First-principles data

rev-vdW-DF2 gives MgTiO3 (magnesium titanate) (#99) a volume per atom of 12.5 Å3/atom. Experiment gives MgTiO3 (R-3) a volume of 10.26 Å³/atom (diffraction). PBE gives lanthanum cerium hydride (LaCeH6) (#166) an a-axis length of 3.887 Å, a cell length c of 19.09 Å, a D_calc of 5.686 g cm⁻³, a mean distance to the closest neighbouring atom of 2.357 Å, a distance from cerium to the closest atom in its first coordination shell of 2.359 Å and a longest Ce–X distance (X = first-shell neighbor) of 2.372 Å. LDA predicts that ordered Sc0.6Al0.4N (#71) has a calculated Eg of 0.43 eV. GFN1-xTB (tight binding) predicts that SnZrNb2S8 (P3m1) (-1.6% biaxial strain in the (0001) plane) (remark: doubtful: it relaxed to a cell whose proportions differ from the given one's by over 8%) has a calculated Eg of 0.00 eV. PBE gives CdMnSeTe (#119) (remark: not the ground state) a volume per atom of 30.7 Å3/atom. HSE06@PBE gives cubic aluminum phosphide a calculated Eg of 2.30 eV. Measurements on it find a band gap of 2.45 eV (zincblende, 298 K, indirect). PBE gives Cu2H2OS (#6) ((001) biaxial strain, ε = -0.8%) an energy difference ΔE with respect to the unstrained lattice of 0.308 meV atom⁻¹ and a mean in-plane normal stress in the tension-positive convention of -0.419 GPa. PBE+D4 predicts that gray arsenic (#166) (+2.4% [1-100] uniaxial strain) (remark: without LO-TO splitting) has a highest Γ-point phonon frequency of 234 cm-1. Measurements on unstrained As (A7, R-3m) find a highest zone-centre phonon of 257 cm⁻¹ (A1g mode, approximate, Raman spectroscopy). r²SCAN predicts that Rh3Pb2Se2 (R-3m) has a near-Fermi-level density of states (DOS, window half-width ≈ 0.2 eV) of 0.439 states/eV per atom. AM05 gives CsO (cesium peroxide) (#71) (pressurized to 1 GPa) a volume per atom of 24.9 Å3/atom. In experiments on CsO (Immm) at ambient pressure, the volume is 26.11 Å³/atom (diffraction). PBE gives an ultrathin sheet of molybdenum rhenium sulfide (MoReS4) a near-Fermi-level density of states (DOS, window half-width ≈ 0.2 eV) of 0.557 states/eV per atom. PBEsol predicts that CrFeIr4Ge2 (R-3m) has a volume per atom of 13.9 Å3/atom.